Computed values

At the PBE level, defect pyrochlore CsW$_{2}$O$_{6}$ shows a calculated band-gap energy of 0.0 eV. At the LDA level, CdSnBr$_{6}$ (R3) shows a reciprocal of the direction-averaged inverse hole effective mass of 1.125 m₀. According to PBE, PZT 50/50 (Pb$_{2}$ZrTiO$_{6}$) (Pmm2) has a heat of formation of -2.4 eV/atom. At the PBEsol level, InGa$_{3}$B$_{2}$As$_{6}$ (P3m1) shows a heat of formation of 0.0 eV/atom. At the revTPSS level, PbSi3C4 (P3m1) (remark: doubtful: the gap is so narrow that the bands may be inverted) shows a reciprocal of the direction-averaged inverse hole effective mass of 0.562 m₀. According to PBEsol+SOC, tetragonal zirconia has a lowest optical phonon frequency at Γ (imaginary shown as negative) of 114.9 cm-1. At the PBE level, Cu$_{3}$Mg$_{2}$CdSb$_{4}$ (P$\bar{4}$2m) (under 8 GPa pressure) shows a calculated band-gap energy of 0.0 eV. According to PBEsol, an ultrathin sheet of Mo$_{2}$Te$_{3}$S has a lowest optical phonon frequency at Γ (imaginary shown as negative) of 87.99 cm-1. At the PET-OMAD-S (machine-learned potential) level, Y3ScO6 (R3) (-0.5% biaxial strain in the (10-10) plane) shows a total energy per atom referenced to zero strain of 0.427 meV atom⁻¹ and a mean in-plane stress (negative in compression) of -1.053 GPa. According to r²SCAN, Pd$_{3}$IrPt$_{2}$Ge$_{3}$ (Pm) ((010)-plane biaxial strain: +1.5%) has a distance from Pd to its farthest first-shell neighbor of 3.145 Å and a strain perpendicular to the (010) plane of -2.325 %. According to LDA, Sn2InTaO6 (P4/mmm) has a calculated direct gap E$_{g}$,dir of 1.751 eV. At the MACE-MPA-0 (machine-learned potential) level, Mg$_{2}$CdZn$_{3}$O$_{6}$ (P3m1) shows a lowest optical phonon frequency at Γ (imaginary shown as negative) of 59.15 cm-1. According to revPBE, AuCd (P$\bar{6}$m2) has a mean density of states in a window of roughly ±0.2 eV centred on E$_{F}$ of 0.321 states/eV per atom, a shear modulus (VRH average) of 21.19 GPa, a VRH-averaged elastic modulus E of 58.66 GPa, an elastic constant C$_{11}$ of 91.57 GPa, an elastic constant C$_{12}$ of 69.34 GPa and an elastic constant C$_{13}$ of 79.95 GPa. According to WC, Ni$_{3}$Cu (Cmmm) has a mean density of states in a window of roughly ±0.2 eV centred on E$_{F}$ of 1.318 states/eV per atom, a mean Fermi speed of 2.321 10⁵ m/s, a spin polarization P close to the Fermi level of -66.56 % and a highest spin moment of any atom of 0.502 μ_B. At the LDA level, Ni$_{6}$GeSi (P4/mmm) shows a calculated band-gap energy of 0.0 eV. At the LDA level, cubic lead hafnate (4 GPa, initial space group Pm-3m) shows a calculated direct gap E$_{g}$,dir of 2.353 eV. Measurements on PbHfO3 (perovskite, Pbam) at ambient pressure find a band gap of 3.4 eV (optical measurement).